Calculated properties

formula; symmetry; case; measured; theory; remark; result
anatase HfO2; I41/amd; -; -; LDA; -; electron effective mass 0.58 electron masses
Ag₂FeCuP₂O₈; P4̄, #81; -; -; HSE06; doubtful: it relaxed to a cell whose proportions differ from the given one's by over 8%; electron effective mass 4.11 electron masses
Pd5GaP; P4/mmm; -; -; HSEsol; -; volume 14.3 Å³ per atom
TiRuIr₂Si₅; P3m1, #156; -; -; WC; doubtful: it includes the strain energy of another functional's geometry; formation energy -0.56 eV per atom
Hf2RuAl3; P63/mmc; +3.6% uniaxial strain along [11-20]; -; HSEsol; -; theoretical band gap 0.00 eV
ZrTi₂Pd₅; P4mm, #99; -; -; r2SCAN; -; "density of states within about 0.4 eV of the Fermi level 0.650 states/eV per atom; energy relative to the Imm2 order 10.03 meV/atom"
ordered Zn₀.₅Cd₀.₅Te; P4̄m2, #115; -; -; RS-DDH; -; theoretical band gap 1.57 eV
Fe3Al; Fm-3m; -2.4% uniaxial strain along [111]; unstrained Fe3Al (Fm-3m): ordered moment 2.2 μB (for Fe, Fe site with eight Fe neighbours); r2SCAN; -; "density of states within about 0.2 eV of the Fermi level 0.823 states/eV per atom; mean Fermi velocity 3.255 10⁵ m/s; spin polarisation near the Fermi level -58.77 %; largest spin moment on one atom 2.638 μB"
W₂Mo₃Ni; Cm, #8; -; -; HSE06; -; density of states within about 0.2 eV of the Fermi level 0.540 states/eV per atom
Ag; Fm3̄m, #225; +1.5% biaxial strain in the (111) plane, other dimensions held; -; PBEsol+D3(BJ); -; "density of states within about 0.2 eV of the Fermi level 0.259 states/eV per atom; mean Fermi velocity 14.25 10⁵ m/s; energy relative to the unstrained cell 6.454 meV/atom; mean in-plane stress, positive in tension 4.452 GPa"
TiTa₂W₆; P3̄1m, #162; -; -; r2SCAN; -; density of states within about 0.2 eV of the Fermi level 0.661 states/eV per atom
Cu₄Zn₃; Immm, #71; at 2.5 GPa; -; r2SCAN+rVV10; -; density of states within about 0.2 eV of the Fermi level 0.253 states/eV per atom
CO₂; Cmce, #64; -; "CO2 (Pa-3): Poisson's ratio 0.26 (80 K); CO2 (solid, Pa-3): Young's modulus 13.12 GPa (80 K)"; LDA; -; "shear modulus (Hill average) 6.85 GPa; Young's modulus (Hill average) 17.96 GPa; energy relative to the Pbcn structure -5.24 meV/atom; Poisson's ratio (Hill average) 0.310"
Ta₃Pd; Cmmm, #65; at 12 GPa; -; HSE06; -; volume 16.2 Å³ per atom
Fe₅Co₂Sn; I4/mmm, #139; -; -; r2SCAN; -; formation energy -0.02 eV per atom
spinel Ni₂GeO₄; -; at 5 GPa; -; r2SCAN; -; "onset of strong absorption (10 per μm) 2.835 eV; reflectance at 589 nm 15.47 %; refractive index at 589 nm 2.297; extinction coefficient at 589 nm 0.000; refractive index at 193 nm 1.931; extinction coefficient at 193 nm 0.709"